Formula, Symmetry, Functional, Remark, Result, measured
orthorhombic yttrium oxyorthogermanate (Y₂GeO₅), Pnma, DFT (r2SCAN), -, pressure coefficient of the band gap dE_g/dP 39.7 meV/GPa; theoretical band gap volume deformation potential -6.01 eV; theoretical logarithmic volume derivative of the minimum direct bandgap -6.44 eV; incompressibility K 151 GPa, -
rhombohedral Mg₂TiSnO₆, R3, DFT (r2SCAN), -, pressure coefficient of the band gap dE_g/dP 20.2 meV/GPa; theoretical band gap volume deformation potential -3.69 eV; theoretical logarithmic volume derivative of the minimum direct bandgap -3.41 eV; incompressibility K 183 GPa, -
monoclinic Cu₁₀Hg₃Zn₂Sn₅S₂₀, C2, DFT (r2SCAN), -, pressure coefficient of the band gap dE_g/dP 28.9 meV/GPa; theoretical band gap volume deformation potential -2.13 eV; incompressibility K 73.5 GPa, -
Nd(ClO4)3, P63/m, DFT (r2SCAN), 4f levels left out, pressure coefficient of the band gap dE_g/dP 99.2 meV/GPa; theoretical band gap volume deformation potential -2.67 eV; theoretical logarithmic volume derivative of the minimum direct bandgap -2.95 eV; incompressibility K 26.9 GPa, -
monoclinic CaMnGe₂O₇, C2, r²SCAN+U, -, pressure coefficient of the band gap dE_g/dP 56.2 meV/GPa; theoretical band gap volume deformation potential -6.74 eV; theoretical logarithmic volume derivative of the minimum direct bandgap -6.18 eV; volume scaling exponent of the magnetic moment 0.47; incompressibility K 120 GPa, -
szomolnokite (FeSO₄·H₂O), C2/c, r²SCAN+U, -, pressure coefficient of the band gap dE_g/dP -13.4 meV/GPa; theoretical band gap volume deformation potential 0.63 eV; theoretical logarithmic volume derivative of the minimum direct bandgap 0.68 eV; volume scaling exponent of the magnetic moment 0.01; incompressibility K 46.9 GPa, bulk modulus 45 GPa (high-pressure diffraction)
monoclinic Ta₂O₃(TeO₃)₂, P2₁/c, DFT (r2SCAN), -, pressure coefficient of the band gap dE_g/dP 39.0 meV/GPa; theoretical band gap volume deformation potential -2.04 eV; theoretical logarithmic volume derivative of the minimum direct bandgap -1.65 eV; incompressibility K 52.2 GPa, -
monoclinic Pb₃Fe₂(PO₄)₄, P2₁/c, r²SCAN+U, -, pressure coefficient of the band gap dE_g/dP 5.7 meV/GPa; theoretical band gap volume deformation potential -0.47 eV; theoretical logarithmic volume derivative of the minimum direct bandgap -0.55 eV; volume scaling exponent of the magnetic moment 0.02; incompressibility K 81.9 GPa, -
BiScO4, P2/c, DFT (r2SCAN), -, pressure coefficient of the band gap dE_g/dP 35.8 meV/GPa; theoretical band gap volume deformation potential -5.37 eV; theoretical logarithmic volume derivative of the minimum direct bandgap -5.00 eV; incompressibility K 150 GPa, -
Ba2LaFeO5, P21/c, r²SCAN+U, -, pressure coefficient of the band gap dE_g/dP -12.5 meV/GPa; theoretical band gap volume deformation potential 0.86 eV; theoretical logarithmic volume derivative of the minimum direct bandgap 0.70 eV; volume scaling exponent of the magnetic moment 0.02; incompressibility K 69.1 GPa, -
Gd3MoO7, Pnma, r²SCAN+U, -, pressure coefficient of the band gap dE_g/dP 2.5 meV/GPa; theoretical band gap volume deformation potential -0.33 eV; volume scaling exponent of the magnetic moment 0.03; incompressibility K 133 GPa, -
triclinic Mn(H₂PO₄)₂·4H₂O, P1̄, r²SCAN+U+rVV10, -, pressure coefficient of the band gap dE_g/dP 1.9 meV/GPa; theoretical band gap volume deformation potential -0.06 eV; theoretical logarithmic volume derivative of the minimum direct bandgap 0.04 eV; volume scaling exponent of the magnetic moment 0.00; incompressibility K 32.8 GPa, -
alpha′-NaV₂O₅, -, r²SCAN+U, -, pressure coefficient of the band gap dE_g/dP 16.9 meV/GPa; theoretical band gap volume deformation potential -0.65 eV; theoretical logarithmic volume derivative of the minimum direct bandgap -0.67 eV; volume scaling exponent of the magnetic moment 0.29; incompressibility K 38.8 GPa, -
RbMoO(PO4)Cl, P4/nmm, r²SCAN+U, -, pressure coefficient of the band gap dE_g/dP 17.9 meV/GPa; theoretical band gap volume deformation potential -0.68 eV; theoretical logarithmic volume derivative of the minimum direct bandgap -0.71 eV; volume scaling exponent of the magnetic moment 0.06; incompressibility K 38.0 GPa, -
hexagonal Ca₄Mg₃H₁₄, P6̄2m, DFT (r2SCAN), -, pressure coefficient of the band gap dE_g/dP -14.8 meV/GPa; theoretical band gap volume deformation potential 0.74 eV; theoretical logarithmic volume derivative of the minimum direct bandgap -0.92 eV; incompressibility K 50.1 GPa, -
triclinic Na₂ZrGe₂O₇, P1̄, DFT (r2SCAN), -, pressure coefficient of the band gap dE_g/dP 40.2 meV/GPa; theoretical band gap volume deformation potential -3.17 eV; theoretical logarithmic volume derivative of the minimum direct bandgap -3.17 eV; incompressibility K 78.9 GPa, -
cubic Ca₁₂Bi₄PN₃, Im3̄m, r²SCAN+rVV10, -, pressure coefficient of the band gap dE_g/dP -28.7 meV/GPa; theoretical band gap volume deformation potential 1.57 eV; incompressibility K 54.7 GPa, -
orthorhombic KHo₂CuSe₄, Cmcm, r²SCAN+rVV10, 4f levels left out, pressure coefficient of the band gap dE_g/dP -35.5 meV/GPa; theoretical band gap volume deformation potential 1.88 eV; theoretical logarithmic volume derivative of the minimum direct bandgap 1.26 eV; incompressibility K 53.0 GPa, -
tetragonal Hf₂Ni₂AlBi, I4̄2d, DFT (r2SCAN), -, pressure coefficient of the band gap dE_g/dP 7.6 meV/GPa; theoretical band gap volume deformation potential -0.98 eV; theoretical logarithmic volume derivative of the minimum direct bandgap -0.98 eV; incompressibility K 130 GPa, -
triclinic C₇H₁₁N₃O₂S, P1̄, r²SCAN+rVV10, -, pressure coefficient of the band gap dE_g/dP -98.5 meV/GPa; theoretical band gap volume deformation potential 1.44 eV; theoretical logarithmic volume derivative of the minimum direct bandgap 1.29 eV; incompressibility K 14.6 GPa, -
beta-KBiP₂Se₆, -, r²SCAN+rVV10, -, pressure coefficient of the band gap dE_g/dP -44.7 meV/GPa; theoretical band gap volume deformation potential 0.95 eV; theoretical logarithmic volume derivative of the minimum direct bandgap 0.64 eV; incompressibility K 21.2 GPa, -
orthorhombic Rb₃AuH₄, Pmmn, DFT (r2SCAN), -, pressure coefficient of the band gap dE_g/dP 29.0 meV/GPa; theoretical band gap volume deformation potential -0.52 eV; theoretical logarithmic volume derivative of the minimum direct bandgap -0.82 eV; incompressibility K 17.8 GPa, -
rhombohedral InSbO₃, R3̄, r²SCAN+rVV10, -, pressure coefficient of the band gap dE_g/dP -114 meV/GPa; theoretical band gap volume deformation potential 2.60 eV; theoretical logarithmic volume derivative of the minimum direct bandgap 2.32 eV; incompressibility K 22.7 GPa, -
BaSrFe4O8, Cmc21, r²SCAN+U, -, pressure coefficient of the band gap dE_g/dP -11.5 meV/GPa; theoretical band gap volume deformation potential 0.85 eV; theoretical logarithmic volume derivative of the minimum direct bandgap 0.83 eV; volume scaling exponent of the magnetic moment 0.08; incompressibility K 73.9 GPa, -
cubic Ag₂HfTeO₆, Fm3̄m, DFT (r2SCAN), -, pressure coefficient of the band gap dE_g/dP 21.9 meV/GPa; theoretical band gap volume deformation potential -4.23 eV; theoretical logarithmic volume derivative of the minimum direct bandgap -5.54 eV; incompressibility K 193 GPa, -
monoclinic Y₂I₃, C2/m, r²SCAN+rVV10, -, pressure coefficient of the band gap dE_g/dP -26.8 meV/GPa; theoretical band gap volume deformation potential 0.41 eV; theoretical logarithmic volume derivative of the minimum direct bandgap 0.53 eV; incompressibility K 15.2 GPa, -
cubic AgFeCr₄Se₈, F4̄3m, DFT (r2SCAN), -, pressure coefficient of the band gap dE_g/dP -30.5 meV/GPa; theoretical band gap volume deformation potential 2.26 eV; theoretical logarithmic volume derivative of the minimum direct bandgap 0.43 eV; volume scaling exponent of the magnetic moment 0.52; incompressibility K 74.2 GPa, -
orthorhombic MgVF₄, Cmmm, r²SCAN+U, -, pressure coefficient of the band gap dE_g/dP 15.3 meV/GPa; theoretical band gap volume deformation potential -1.61 eV; theoretical logarithmic volume derivative of the minimum direct bandgap -1.75 eV; volume scaling exponent of the magnetic moment 0.06; incompressibility K 106 GPa, -
orthorhombic Cs₂Ag₂ZrTe₄, C222, r²SCAN+rVV10, -, pressure coefficient of the band gap dE_g/dP -104 meV/GPa; theoretical band gap volume deformation potential 2.35 eV; theoretical logarithmic volume derivative of the minimum direct bandgap 1.36 eV; incompressibility K 22.5 GPa, -
SrYCuTe2Se, Cmcm, r²SCAN+rVV10, -, pressure coefficient of the band gap dE_g/dP -49.9 meV/GPa; theoretical band gap volume deformation potential 2.51 eV; theoretical logarithmic volume derivative of the minimum direct bandgap 1.01 eV; incompressibility K 50.2 GPa, -
TeO2, Pnma, r²SCAN+rVV10, -, pressure coefficient of the band gap dE_g/dP -15.3 meV/GPa; theoretical band gap volume deformation potential 0.54 eV; theoretical logarithmic volume derivative of the minimum direct bandgap 0.26 eV; incompressibility K 35.1 GPa, "TeO2 (P43212): bulk modulus 48.7 GPa (single crystal, resonant ultrasound down to 10 K)"
Tl2WCl6, I4/mmm, r²SCAN+U+rVV10, -, pressure coefficient of the band gap dE_g/dP -72.6 meV/GPa; theoretical band gap volume deformation potential 1.76 eV; theoretical logarithmic volume derivative of the minimum direct bandgap 1.14 eV; volume scaling exponent of the magnetic moment 0.05; incompressibility K 24.2 GPa, -